DFT results

r2SCAN gives YMoB4 in #55 a κ_L along a at room temperature (BTE, r2SCAN) of 42.70 W/m·K, a r2SCAN lattice thermal conductivity κ_L in the b direction at room temperature from the phonon Boltzmann equation of 39.16 W/m·K, a κ_L along c at room temperature (r2SCAN-BTE) of 48.84 W/m·K, a Λ at κ_cum/κ_L = 0.5 (r2SCAN phonon BTE, 300 K) of 209.1 nm, a r2SCAN-BTE orientationally averaged lattice thermal conductivity at room temperature in the isotopically pure limit of 47.16 W/m·K and a relative weight of four-phonon processes in the scattering of heat-conducting phonons at room temperature (r2SCAN Boltzmann transport) of 1.6 %.
r2SCAN predicts that clinopyroxene magnesium metagermanate in #15 has a κ_L along a at room temperature (BTE, r2SCAN) of 10.78 W/m·K, a r2SCAN lattice thermal conductivity κ_L in the b direction at room temperature from the phonon Boltzmann equation of 9.86 W/m·K, a κ_L along c at room temperature (r2SCAN-BTE) of 16.55 W/m·K, a Λ at κ_cum/κ_L = 0.5 (r2SCAN phonon BTE, 300 K) of 76.2 nm, a r2SCAN-BTE orientationally averaged lattice thermal conductivity at room temperature in the isotopically pure limit of 13.07 W/m·K and a relative weight of four-phonon processes in the scattering of heat-conducting phonons at room temperature (r2SCAN Boltzmann transport) of 3.0 %.
r2SCAN gives LiGe2N3 in #36 a κ_L along a at room temperature (BTE, r2SCAN) of 42.07 W/m·K, a r2SCAN lattice thermal conductivity κ_L in the b direction at room temperature from the phonon Boltzmann equation of 53.59 W/m·K, a κ_L along c at room temperature (r2SCAN-BTE) of 61.84 W/m·K, a Λ at κ_cum/κ_L = 0.5 (r2SCAN phonon BTE, 300 K) of 209.2 nm, a r2SCAN-BTE orientationally averaged lattice thermal conductivity at room temperature in the isotopically pure limit of 58.52 W/m·K and a relative weight of four-phonon processes in the scattering of heat-conducting phonons at room temperature (r2SCAN Boltzmann transport) of 2.5 %.
r2SCAN predicts that chalcopyrite zinc silicon arsenide in #122 has a κ_L along a at room temperature (BTE, r2SCAN) of 22.60 W/m·K, a r2SCAN lattice thermal conductivity κ_L in the b direction at room temperature from the phonon Boltzmann equation of 22.60 W/m·K, a κ_L along c at room temperature (r2SCAN-BTE) of 20.96 W/m·K, a Λ at κ_cum/κ_L = 0.5 (r2SCAN phonon BTE, 300 K) of 256.2 nm, a r2SCAN-BTE orientationally averaged lattice thermal conductivity at room temperature in the isotopically pure limit of 22.94 W/m·K and a relative weight of four-phonon processes in the scattering of heat-conducting phonons at room temperature (r2SCAN Boltzmann transport) of 9.3 %. Experiment gives it a thermal conductivity of 14 W/(m K) (300 K).
r2SCAN gives BaLa2PdO5 in #127 a κ_L along a at room temperature (BTE, r2SCAN) of 2.59 W/m·K, a r2SCAN lattice thermal conductivity κ_L in the b direction at room temperature from the phonon Boltzmann equation of 2.59 W/m·K, a κ_L along c at room temperature (r2SCAN-BTE) of 2.59 W/m·K, a Λ at κ_cum/κ_L = 0.5 (r2SCAN phonon BTE, 300 K) of 5.7 nm, a r2SCAN-BTE orientationally averaged lattice thermal conductivity at room temperature in the isotopically pure limit of 2.60 W/m·K and a relative weight of four-phonon processes in the scattering of heat-conducting phonons at room temperature (r2SCAN Boltzmann transport) of 11.9 %.
r2SCAN+rVV10 gives ZnIn2Se4 in P-3m1 a κ_L along a at room temperature (BTE, r2SCAN) of 4.90 W/m·K, a r2SCAN lattice thermal conductivity κ_L in the b direction at room temperature from the phonon Boltzmann equation of 4.90 W/m·K, a κ_L along c at room temperature (r2SCAN-BTE) of 0.71 W/m·K, a Λ at κ_cum/κ_L = 0.5 (r2SCAN phonon BTE, 300 K) of 32.9 nm, a r2SCAN-BTE orientationally averaged lattice thermal conductivity at room temperature in the isotopically pure limit of 3.56 W/m·K and a relative weight of four-phonon processes in the scattering of heat-conducting phonons at room temperature (r2SCAN Boltzmann transport) of 10.9 %.
r2SCAN gives sodium orthogermanate (Na4GeO4) in #2 a κ_L along a at room temperature (BTE, r2SCAN) of 3.36 W/m·K, a r2SCAN lattice thermal conductivity κ_L in the b direction at room temperature from the phonon Boltzmann equation of 3.45 W/m·K, a κ_L along c at room temperature (r2SCAN-BTE) of 3.47 W/m·K, a Λ at κ_cum/κ_L = 0.5 (r2SCAN phonon BTE, 300 K) of 18.2 nm, a r2SCAN-BTE orientationally averaged lattice thermal conductivity at room temperature in the isotopically pure limit of 3.41 W/m·K and a relative weight of four-phonon processes in the scattering of heat-conducting phonons at room temperature (r2SCAN Boltzmann transport) of 8.0 %.
r2SCAN gives SrZnAsF in #129 a κ_L along a at room temperature (BTE, r2SCAN) of 4.87 W/m·K, a r2SCAN lattice thermal conductivity κ_L in the b direction at room temperature from the phonon Boltzmann equation of 4.87 W/m·K, a κ_L along c at room temperature (r2SCAN-BTE) of 2.99 W/m·K, a Λ at κ_cum/κ_L = 0.5 (r2SCAN phonon BTE, 300 K) of 23.2 nm, a r2SCAN-BTE orientationally averaged lattice thermal conductivity at room temperature in the isotopically pure limit of 4.27 W/m·K and a relative weight of four-phonon processes in the scattering of heat-conducting phonons at room temperature (r2SCAN Boltzmann transport) of 7.0 %.
r2SCAN gives NbFeSb in F-43m a κ_L along a at room temperature (BTE, r2SCAN) of 30.56 W/m·K, a r2SCAN lattice thermal conductivity κ_L in the b direction at room temperature from the phonon Boltzmann equation of 30.56 W/m·K, a κ_L along c at room temperature (r2SCAN-BTE) of 30.56 W/m·K, a Λ at κ_cum/κ_L = 0.5 (r2SCAN phonon BTE, 300 K) of 53.6 nm, a r2SCAN-BTE orientationally averaged lattice thermal conductivity at room temperature in the isotopically pure limit of 30.86 W/m·K and a relative weight of four-phonon processes in the scattering of heat-conducting phonons at room temperature (r2SCAN Boltzmann transport) of 3.0 %. Experiment gives it a thermal conductivity of 17.3 W/(m K) (polycrystal, 99% dense, 295 K, less the electrons' part, laser flash) and a thermal conductivity of 17 W/(m K) (polycrystal, 295 K).
r2SCAN gives Ca4NiO6 in R-3c a κ_L along a at room temperature (BTE, r2SCAN) of 4.80 W/m·K, a r2SCAN lattice thermal conductivity κ_L in the b direction at room temperature from the phonon Boltzmann equation of 4.80 W/m·K, a κ_L along c at room temperature (r2SCAN-BTE) of 6.17 W/m·K, a Λ at κ_cum/κ_L = 0.5 (r2SCAN phonon BTE, 300 K) of 16.5 nm, a r2SCAN-BTE orientationally averaged lattice thermal conductivity at room temperature in the isotopically pure limit of 5.30 W/m·K and a relative weight of four-phonon processes in the scattering of heat-conducting phonons at room temperature (r2SCAN Boltzmann transport) of 6.2 %.
r2SCAN+rVV10 gives ScInS3 in #148 a κ_L along a at room temperature (BTE, r2SCAN) of 3.12 W/m·K, a r2SCAN lattice thermal conductivity κ_L in the b direction at room temperature from the phonon Boltzmann equation of 3.12 W/m·K, a κ_L along c at room temperature (r2SCAN-BTE) of 3.63 W/m·K, a Λ at κ_cum/κ_L = 0.5 (r2SCAN phonon BTE, 300 K) of 68.6 nm, a r2SCAN-BTE orientationally averaged lattice thermal conductivity at room temperature in the isotopically pure limit of 3.30 W/m·K and a relative weight of four-phonon processes in the scattering of heat-conducting phonons at room temperature (r2SCAN Boltzmann transport) of 6.4 %.
r2SCAN+rVV10 predicts that AgMg2GaSe4 in I-42m has a κ_L along a at room temperature (BTE, r2SCAN) of 2.44 W/m·K, a r2SCAN lattice thermal conductivity κ_L in the b direction at room temperature from the phonon Boltzmann equation of 2.44 W/m·K, a κ_L along c at room temperature (r2SCAN-BTE) of 2.27 W/m·K, a Λ at κ_cum/κ_L = 0.5 (r2SCAN phonon BTE, 300 K) of 55.9 nm, a r2SCAN-BTE orientationally averaged lattice thermal conductivity at room temperature in the isotopically pure limit of 2.42 W/m·K and a relative weight of four-phonon processes in the scattering of heat-conducting phonons at room temperature (r2SCAN Boltzmann transport) of 24.8 %.
r2SCAN gives Sc4SeS5 in #12 a κ_L along a at room temperature (BTE, r2SCAN) of 4.66 W/m·K, a r2SCAN lattice thermal conductivity κ_L in the b direction at room temperature from the phonon Boltzmann equation of 8.29 W/m·K, a κ_L along c at room temperature (r2SCAN-BTE) of 2.99 W/m·K, a Λ at κ_cum/κ_L = 0.5 (r2SCAN phonon BTE, 300 K) of 26.6 nm, a r2SCAN-BTE orientationally averaged lattice thermal conductivity at room temperature in the isotopically pure limit of 5.27 W/m·K and a relative weight of four-phonon processes in the scattering of heat-conducting phonons at room temperature (r2SCAN Boltzmann transport) of 6.0 %.
r2SCAN predicts that La2GaN3 in C2/c has a κ_L along a at room temperature (BTE, r2SCAN) of 2.75 W/m·K, a r2SCAN lattice thermal conductivity κ_L in the b direction at room temperature from the phonon Boltzmann equation of 2.65 W/m·K, a κ_L along c at room temperature (r2SCAN-BTE) of 2.81 W/m·K, a Λ at κ_cum/κ_L = 0.5 (r2SCAN phonon BTE, 300 K) of 30.6 nm, a r2SCAN-BTE orientationally averaged lattice thermal conductivity at room temperature in the isotopically pure limit of 2.74 W/m·K and a relative weight of four-phonon processes in the scattering of heat-conducting phonons at room temperature (r2SCAN Boltzmann transport) of 8.9 %.
r2SCAN+rVV10 predicts that GaAl2P3 in Cc has a κ_L along a at room temperature (BTE, r2SCAN) of 38.68 W/m·K, a r2SCAN lattice thermal conductivity κ_L in the b direction at room temperature from the phonon Boltzmann equation of 35.30 W/m·K, a κ_L along c at room temperature (r2SCAN-BTE) of 40.09 W/m·K, a Λ at κ_cum/κ_L = 0.5 (r2SCAN phonon BTE, 300 K) of 415.0 nm, a r2SCAN-BTE orientationally averaged lattice thermal conductivity at room temperature in the isotopically pure limit of 38.72 W/m·K and a relative weight of four-phonon processes in the scattering of heat-conducting phonons at room temperature (r2SCAN Boltzmann transport) of 5.1 %.
r2SCAN+rVV10 predicts that In5As3S3 in #25 has a κ_L along a at room temperature (BTE, r2SCAN) of 6.33 W/m·K, a r2SCAN lattice thermal conductivity κ_L in the b direction at room temperature from the phonon Boltzmann equation of 2.32 W/m·K, a κ_L along c at room temperature (r2SCAN-BTE) of 3.33 W/m·K, a Λ at κ_cum/κ_L = 0.5 (r2SCAN phonon BTE, 300 K) of 65.4 nm, a r2SCAN-BTE orientationally averaged lattice thermal conductivity at room temperature in the isotopically pure limit of 4.01 W/m·K and a relative weight of four-phonon processes in the scattering of heat-conducting phonons at room temperature (r2SCAN Boltzmann transport) of 32.5 %.